DFT results

hexagonal HgF2 (mercury(II) fluoride) in P-6m2, #187
functional: r²SCAN
mean atomic volume: 15 Å3/atom
observed: HgF2 (Fm-3m): volume 14.17 Å³/atom (diffraction)

tetragonal Cd4Pt2ScNa in P4/mmm, #123
functional: r²SCAN
mean atomic volume: 19 Å3/atom

cubic WZn3N4 in P-43m, #215
functional: r²SCAN
magnetization M: 0.0 μ_B/atom

La2NiTiO6 in R-3
functional: r2SCAN+U
site magnetic moment (max.): 1.69 μB
magnetization: 0.00 T
energy gain of the FM state over the most stable alternative spin configuration: -6 meV per magnetic atom
observed: La2NiTiO6 (P21/c): ordered moment 2.05 μB (for Ni, 1.5 K, neutron powder diffraction)

CrOF3 in Cm
functional: r2SCAN+U
site magnetic moment (max.): 1.46 μB
magnetization: 0.14 T
energy gain of the FM state over the most stable alternative spin configuration: 2 meV per magnetic atom

tetragonal Ni2Mg4GeO8 in I4/mmm, #139
functional: HSE
site magnetic moment (max.): 1.68 μB
magnetization: 0.00 T
energy gain of the FM state over the most stable alternative spin configuration: -113 meV per magnetic atom

monoclinic NiCoGe2 in P21/m, #11
functional: r²SCAN
magnetization M: 0.0 μ_B/atom

orthorhombic ZnAg4Tm in Cmc21, #36
functional: r²SCAN
E_f: -0.2 eV/atom

WO2I2 in C2/c
functional: GGA-PBE
computed VBM–CBM gap: 0.0 eV

antiperovskite Mg3AsN in Pm-3m
functional: r2SCAN+rVV10
ρ: 3.64 g/cm^3
E_coh: 3.58 eV/atom

triclinic CoSr2O3F in P-1, #2
functional: r²SCAN
ρ: 5.22 g/cm^3
energy above the convex hull of competing phases: 20 meV/atom
E_coh: 5.22 eV/atom

hexagonal BeZr2P2 in P63/mmc, #194
functional: rev-vdW-DF2
ρ: 5.45 g/cm^3
energy above the convex hull of competing phases: 84 meV/atom
electronic DOS g(EF): 0.26 per eV per atom

orthorhombic ordered Na0.5Li0.5TaO3 in Immm, #71
functional: r²SCAN
E_f: -2.9 eV/atom

tetragonal Mn4Sr2GeP3 in P4/mmm, #123
functional: r²SCAN
E_f: -0.9 eV/atom

Li3LuI6 in C2
functional: HSE
computed minimum direct energy gap: 4.40 eV

tetragonal Ta2LaO6 in P4/mmm, #123
functional: GGA-PBE
E_f: -3.0 eV/atom